Computed values

Within DFT (r2SCAN), CsK2Br3 (Immm, #71) (under an applied pressure of 6 GPa) is found to have a calculated band gap of 5.27 eV.

Within HSE06+D3(BJ), Hf2TiSe6 (R-3) (-1.5% biaxial strain in the (0001) plane) is found to have a calculated band gap of 0.24 eV.

HgSc4As4Se (R3m, #160) (+3% uniaxial deformation along [11-20], cell otherwise fixed) was studied in hybrid DFT (HSE06), where its calculated band gap equals 2.11 eV.

Within hybrid DFT (HSE06), Nb2CrRu (Fm-3m) is found to have a calculated band gap of 0.00 eV.

TaPtS3Se (P3m1, #156) was studied in hybrid DFT (HSE06), where its calculated band gap equals 0.00 eV.

Within DFT (LDA), corundum Ir2O3 is found to have a calculated band gap of 0.88 eV.

Within DFT (LDA), ZrNbV2Ge2 (P4mm, #99) is found to have a calculated band gap of 0.00 eV.

Measurements on unstrained RbCu2VS4 (Ama2) find a band gap of 1.45 eV (optical measurement). RbCu2VS4 (Ama2) (+2.25% shear strain between [100] and [010]) was studied in DFT (r2SCAN), where its calculated band gap equals 1.28 eV.

OsRuFe2P8 (C2/m, #12) (uniaxial [001] strain of +1%) was studied in r2SCAN0, where its calculated band gap equals 2.40 eV.

Experimentally, unstrained IrO2 (rutile, P42/mnm) has a band gap of 0 eV (metallic, no gap). Within hybrid DFT (HSE06), rutile-type IrO2 (strained +2.25% in shear between [100] and [001]) is found to have a calculated band gap of 0.00 eV.

NbVB8 (C2/m, #12) was studied in DFT (r2SCAN), where its calculated band gap equals 0.00 eV.

Within DFT (r2SCAN), PdNi2Sn (P4/mmm, #123) is found to have a calculated band gap of 0.00 eV.

Within r2SCAN+rVV10, NiO2F2 (P-1) (+2.4% uniaxial strain along [010], other dimensions held) is found to have a calculated band gap of 0.99 eV.

Within HSE12s, RbAgBr2 (R-3m) is found to have a calculated band gap of 3.76 eV.

Pd3Ag (Pm-3m) (-0.75% biaxial strain in the (001) plane) was studied in MN12-SX, where its calculated band gap equals 0.00 eV.

Na3Ca3P2Sb (P-62m, #189) was studied in DFT (PBEsol), where its calculated band gap equals 0.69 eV.

LaMn2Ge2N (Cmmm, #65) (+2% (001) biaxial strain) was studied in hybrid DFT (HSE06), where its calculated band gap equals 0.00 eV.

Within DFT (PBEsol), Li2ZnCdIn2Se6 (P1, #1) is found to have a calculated band gap of 1.15 eV.

When CdO (Fm-3m) is measured, the optical gap is 2.5 eV (direct). Within hybrid DFT (HSE06), wurtzite CdO (Cmc2₁ starting structure) is found to have a calculated band gap of 1.12 eV.

Within B1WC, BaCa2Pb3S6 (C2/m, #12) is found to have a calculated band gap of 2.36 eV.

Sc3SiSe2 (Immm, #71) was studied in DFT (r2SCAN), where its calculated band gap equals 0.00 eV.

Within r2SCAN+rVV10, Pd2AuSn (Fm-3m, #225) is found to have a calculated band gap of 0.00 eV.

Na2AcLuTe4 (P2/m, #10) was studied in MN15, where its calculated band gap equals 3.22 eV.

Sr2AlAu (Amm2, #38) was studied in DFT (r2SCAN), where its calculated band gap equals 0.00 eV.

In the lab, unstrained NbRh (L1_0, P4/mmm) shows a band gap of 0 eV (a metal, no gap). NbRh (Pm-3m, #221) (in the MnRh lattice) was studied in DFT (r2SCAN), where its calculated band gap equals 0.00 eV.

Ti3S2Se3Te (P3m1, #156) (strained +5.4% in shear between [11-20] and [1-100]) was studied in hybrid DFT (HSE06), where its calculated band gap equals 0.00 eV.

Within hybrid DFT (HSE06), Al6PAs5 (P-4m2, #115) (under an applied pressure of 3 GPa) is found to have a calculated band gap of 1.98 eV.

Experimentally, AgGaS2 (I-42d) has a band gap of 2.64 eV (optical absorption edge). Within TPSSh, chalcopyrite AgGaS2 (I-42d, #122) is found to have a calculated band gap of 1.95 eV.

Within hybrid DFT (HSE06), Rb3GaH6 (Fm-3m, #225) is found to have a calculated band gap of 2.55 eV.

Within DFT (r2SCAN), Ca3SeC3 (P-6m2, #187) (+2% (0001) biaxial strain) is found to have a calculated band gap of 1.50 eV.

Within hybrid DFT (HSE06), Ag8SF6 (R-3, #148) (+1% (10-10) biaxial strain) is found to have a calculated band gap of 1.11 eV.

Within DFT (PBEsol), TeSnO4 (P213, #198) is found to have a calculated band gap of 1.71 eV.